First-principles data

At the r2SCAN level, Hf3O5 in C2 shows a density of 10.35 g/cm³, a signed distance to the hull of all other phases (positive above) of 49 meV atom⁻¹, a cohesive energy of 7.68 eV atom⁻¹ and a density of states at the Fermi energy of 0.04 per eV per atom.

According to r2SCAN, Mn2GaB2 in Cmmm has a maximum local magnetic moment of 2.81 Bohr magnetons, a spontaneous magnetization of 0.00 T, a spin polarization ratio at the Fermi energy (absolute value) of 0.00 % and an energy of the lowest non-ferromagnetic order relative to the ferromagnetic state of -122.8 meV per magnetic atom.

According to r2SCAN, the (100) facet of Ba2TiVO6 in I4_1/amd has a surface energy γ of 1.13 J/m^2.

According to r2SCAN, TiMo3Mn6Ge2 in P3m1 (remark: the magnetic order is undecided) has a maximum local magnetic moment of 2.55 Bohr magnetons, a spontaneous magnetization of 0.00 T, a spin polarization ratio at the Fermi energy (absolute value) of 0.00 % and an energy of the lowest non-ferromagnetic order relative to the ferromagnetic state of -71 meV per magnetic atom.

According to a learned potential, on a structure that the potential relaxed and DFT didn't, calcium dicarbide (CaC2) in Cmcm has an equilibrium volume V_0 from ML force field relaxation only (no DFT relaxation) of 16.42 Å^3/atom, a MLIP formation energy (MLIP-relaxed structure, no DFT relaxation) of -0.086 eV atom⁻¹ and a MLP-predicted formation energy with respect to competing phases for a structure relaxed by the MLP only, without DFT of 113 meV atom⁻¹. In the lab, CaC2 (C11, I4/mmm) shows a formation enthalpy of -59.8 kJ/mol (298 K). In the lab, CaC2 (P-1) shows a volume of 16.32 Å³/atom (diffraction).

At the HSE06 level, KBaSb in F-43m shows a calculated min. direct gap of 1.95 eV.

At the r2SCAN level, cadmium pyrotantalate (Cd2Ta2O7) in Fd-3m shows a density of 8.27 g/cm³, a signed distance to the hull of all other phases (positive above) of -27 meV atom⁻¹ and a cohesive energy of 5.92 eV atom⁻¹.

According to r2SCAN, β-MoB2 in R-3m has a formation energy of -0.45 eV atom⁻¹. Experiment gives MoB2 (hexagonal, P6/mmm) a formation enthalpy of -96.3 kJ/mol (298 K).